DFT results

2H epsilon-GaSe, uniaxial strain ∥ [11-20]: +2.4%, transverse dimensions constant by LDA => calculated smallest direct gap 0.348 eV [experimental value: unstrained GaSe (P-6m2): smallest direct gap = 2.13 eV (10 K, quoted from Cingolani 1988)]
ordered Cd0.5Zn0.5SiO3 (R3) by PBE (remark: doubtful) => hole mass (harmonic mean over directions) 2.132 m_e